First-principles data

Compound	Symmetry	Case	Method	Result	measured
antifluorite Li2Te	#225	uniaxial strain ∥ [111]: +2.4%	GGA-PBEsol	electron band mass 0.35 m₀	-
A15 Nb3Au	-	-	r²SCAN	mean atomic volume 17.7 Å³ per atom	volume 17.73 Å³/atom (diffraction)
BeZnSeTe	#156	(0001) biaxial strain, ε∥ = -1.5%, ε⊥ = 0	HSE06+D3(BJ)	calculated band gap 2.51 eV	-
WMoC	I-4m2	-	WC	electronic DOS in a window of about ±0.2 eV centered on the Fermi energy 0.403 states/eV per atom	-